Computed values

crystal  space group  method  remark  calculated electronic band gap [eV]  measured
cobalt antimonate  P-31m, no. 162  PBEsol  not the ground state; doubtful: the gap is so narrow that the bands may be crossed or inverted  0.04  CoSb2O6 (P42/mnm): optical gap = 1.82 eV (powder, UV-visible spectroscopy)